* LiInO2 (space group P4/nmm), -0.75% biaxial strain in the (001) plane: PBE+D3(BJ) (remark: doubtful) computed band gap 1.2 eV [experimental value: unstrained LiInO2 (tetragonal, I41/amd): band gap 4.0 eV (powder, UV-vis diffuse reflectance)]
* Pb5Se3Te2 (space group C2/m), -0.8% biaxial strain in the (0001) plane: r2SCAN0 computed band gap 1.5 eV
* Sb2Se2Te (space group R-3m): GLLB-SC computed band gap 0.5 eV
* ordered In0.5Sc0.5N (space group P3m1): PBE0 computed band gap 3.1 eV
* Sn2Si3Ge5 (space group I-4m2), +2.4% biaxial strain in the (001) plane: DFT (LDA) computed band gap 0.0 eV
* A15 GaMo3 (space group Pm-3n), biaxial ε∥ = -1%, (001) plane: DFT-PBE computed band gap 0.0 eV [experimental value: unstrained GaMo3 (Pm-3n): band gap 0 eV (a metal, no gap)]
* Fe6MnPt (space group P4/mmm): DFT-PBEsol (remark: doubtful) computed band gap 0.0 eV
* AsFe4 (space group Pm-3m): DFT-r2SCAN computed band gap 0.0 eV